Calculated properties

Na4BaS2Cl2 [No. 123] by HSE06@PBE → computed direct band gap 3.447 eV
TlScF4 [No. 123], [001] axis strained uniaxially by +2% by DFT-PBEsol → unit cell dimension a 3.988 Å, lattice parameter c 6.767 Å, density ρ 5.021 g/cc, average distance from each atom to its closest neighbor 2.185 Å, shortest Sc nearest-neighbour distance 1.994 Å, maximum first-shell bond length around scandium 1.994 Å
ordered ZrSnS3.5Se0.5 [No. 156], at p = 2 GPa by PBE+D3(BJ) → orientationally averaged effective hole mass (harmonic average) 0.302 m_0
ScAlN2 [R3m], +1.5% biaxial strain in the (10-10) plane by DFT-PBEsol → total energy per atom referenced to zero strain 4.995 meV per atom, avg. in-plane stress (+ = tension) 4.382 GPa
HgZn3S4 [P3m1], +1.12% shear strain between [1-100] and [11-20] by PET-OMat-S (machine-learned potential) → total energy per atom referenced to zero strain 0.203 meV per atom, shear stress component 0.278 GPa
PbZrS3 [No. 62], -3.6% biaxial strain in (010), no Poisson relaxation by DFT (LDA) → computed VBM–CBM gap 1.02 eV
MgCaAl4O8 [F-43m] by DFT-PBEsol → density ρ 3.498 g/cc, average distance from each atom to its closest neighbor 1.948 Å, unit cell dimension a 8.292 Å, average nearest-neighbor distance at the 4-coordinate Ca site 2.082 Å
Ge3Sn3N8 [P-6] by DFT-PBE → Debye temperature derived from elastic moduli 414.6 K
geikielite (MgTiO3) [R-3] by DFT-PBEsol → static dielectric constant ε0 18.8; vs observed: static permittivity = 17
RbAg7Co2O6 [No. 12] by PBE+U → unit cell dimension a 10.67 Å, lattice parameter b 4.298 Å, lattice parameter c 11.34 Å, lattice parameter β (conventional cell) 94.80 deg
ordered Sc0.5In0.5N [No. 12], sheared by +0.75% between the [001] and [010] axes by DFT-PBEsol → lowest ω_opt(Γ) (< 0 if imaginary) 124.2 1/cm, average high-frequency dielectric constant 9.573
Ga3P2As [P3m1] by SevenNet-l3i5 (machine-learned potential) → G_Hill 35.98 GPa, Young's modulus (Voigt–Reuss–Hill average) 91.50 GPa, elastic stiffness coefficient c11 123.2 GPa, elastic stiffness coefficient c12 45.26 GPa, elastic stiffness coefficient c13 34.28 GPa, elastic stiffness coefficient c33 127.1 GPa
Ba2SrTi3O9 [No. 65] by DFT-PBEsol (remark: doubtful) → orientationally averaged effective hole mass (harmonic average) 1.128 m_0
ordered CuGa0.5Al0.5Te2 [No. 82], [100] axis strained uniaxially by +2.4% by MACE-MPA-0+D3(BJ) (machine-learned potential) → total energy per atom referenced to zero strain 1.901 meV per atom, uniaxial tensile stress (negative in compression) 0.960 GPa
ordered Mg0.25Zn0.75S [No. 8] by HSEsol → computed VBM–CBM gap 3.51 eV; vs observed: Mg0.25Zn0.75S (alloy, P63mc): band gap = 3.95 eV (film, 300 K, optical transmission)
ordered In0.5Ga0.5S0.25Se0.75 [No. 156], +3% equibiaxial strain in (0001) by PET-OMat-S+D3(BJ) (machine-learned potential) → total energy per atom referenced to zero strain 12.88 meV per atom, avg. in-plane stress (+ = tension) 2.509 GPa